Computed values

Crystal	Space group	Case	Theory	Remark	Result	observed
cubic perovskite potassium tin triiodide	-	at the lattice parameters of RbSnI3	mBJ+SOC	-	calculated lowest direct bandgap 0.309 eV	-
Pb4PtRh	Cmme	-	MACE-MPA-0 (machine-learned potential)	-	average volume per atom 24 Å3/atom	-
ordered In0.75Ga0.25S	-	sheet, strained +1% along both in-plane axes	r2SCAN	doubtful	electron affinity χ 4.4 eV	-
ZnLaSbS	P4/nmm	-4.5% isotropic strain within the (100) plane	PBEsol	doubtful	DOS near E_F (about ±0.2 eV) 0.109 states/eV per atom	-
VGaC2	P63mc	-	SevenNet-l3i5 (machine-learned potential)	without LO-TO splitting	maximum zone-center phonon frequency (no LO-TO splitting) 812 1/cm	-
Ti2NbAlC2	P3m1	at 6 GPa	r2SCAN	-	DOS near E_F (about ±0.4 eV) 0.300 states/eV per atom	-
Co6MgSi6	P6/mmm	-	PET-OMat-S (machine-learned potential)	-	C44 90.30 GPa	-
rock-salt CdTe	Fm-3m	-	RPBE	-	average volume per atom 30 Å3/atom	CdTe (F-43m): volume = 34.01 Å³/atom (diffraction)